DFT results

Calculations on Ti2Ta2NbCo5 (space group P4/mmm, No. 123) (-1.5% (110) biaxial strain) with PET-OMAD-S (machine-learned potential) yield an energy relative to the unstrained cell of 4.056 meV/atom and a mean in-plane stress, positive in tension of -3.283 GPa.

Calculations on stannic sulfide (space group I4/m, No. 87) (ε_[001] = -1.5%, uniaxial) with PBEsol yield a hole mass (harmonic mean over directions) of 0.661 m_e, an energy relative to the unstrained cell of 1.557 meV/atom and a uniaxial stress, positive in tension of -1.245 GPa.

Calculations on BaMnSO2 (space group P4/mmm) (on the lattice of SrMnSO2) with LDA yield a calculated band gap of 0.00 eV.

Calculations on Ba2HgB2O6 (space group R-3m, No. 166) with r2SCAN yield a calculated smallest direct gap of 1.949 eV.

With optB86b-vdW, we obtain for SnGe2Si2 (space group Cm, No. 8) (remark: doubtful: the gap is so narrow that the bands may be inverted) a mean electron effective mass of 0.14 electron masses.

With PET-OMAD-S (machine-learned potential), we obtain for In3GaP3As (space group Amm2) a formation energy of -0.23 eV per atom.

With r2SCAN, we obtain for HfZrTiSiO8 (space group P2, No. 3) (under biaxial strain of +2% in the (100) plane, other dimensions fixed) (remark: doubtful) a mean electron effective mass of 1.30 electron masses.

With PBE, we obtain for NbTi3O8 (space group Pmm2) (+1.2% biaxial strain in the (010) plane) an energy relative to the unstrained cell of 2.677 meV/atom and a mean in-plane stress, positive in tension of 2.147 GPa.

Calculations on Al8P4Sb3As (space group R3m, No. 160) (under biaxial strain of -4.5% in the (0001) plane, other dimensions fixed) with mBJ yield a calculated smallest direct gap of 0.511 eV.

Calculations on Cs3BrI2 (space group P4/mmm) (+1.5% biaxial strain in the (001) plane, other dimensions held) with LAK yield a hole mass (harmonic mean over directions) of 1.166 m_e.

Calculations on Al6P5N (space group P31m, No. 157) (+1.2% (0001) biaxial strain) with LAK yield a calculated smallest direct gap of 2.450 eV.

Calculations on magnesium silicon nitride (space group P3m1, No. 156) with r2SCAN yield a calculated band gap of 2.16 eV. In the lab, MgSiN2 (wurtzite-type superstructure, orthorhombic, Pna21) shows a band gap of 5.6 eV (powder, X-ray absorption and emission spectroscopy).

Calculations on cubic scandium(III) nitride (under +0.75% shear between [001] and [110]) with HSE06 yield a calculated band gap of 0.90 eV. In the lab, unstrained ScN (Fm-3m) shows a band gap of 0.9 eV.

With SevenNet-0+D3(BJ) (machine-learned potential), we obtain for antimony(III) sulfide (space group R-3m, No. 166) a shear modulus (Hill average) of 13.87 GPa, a Young's modulus (Hill average) of 37.72 GPa, an elastic constant C11 of 65.43 GPa, an elastic constant C12 of 36.89 GPa, an elastic constant C13 of 34.21 GPa and an elastic constant C33 of 62.42 GPa.

Calculations on Au4InSb (space group F-43m, No. 216) (pressure: 6 GPa) with PBEsol yield a lattice constant a of 7.736 Å, a density of 14.70 g/cm³, a mean distance to the nearest neighbour of 2.892 Å, a shortest distance from Sb to its first shell of neighbours of 3.207 Å, a longest distance from Sb to its first shell of neighbours of 3.350 Å and a change in volume of -4.326 %.

Calculations on Ta3W2C5 (space group R-3m) (+3% biaxial strain in the (0001) plane, other dimensions held) with r2SCAN yield an energy relative to the unstrained cell of 46.77 meV/atom and a mean in-plane stress, positive in tension of 21.71 GPa.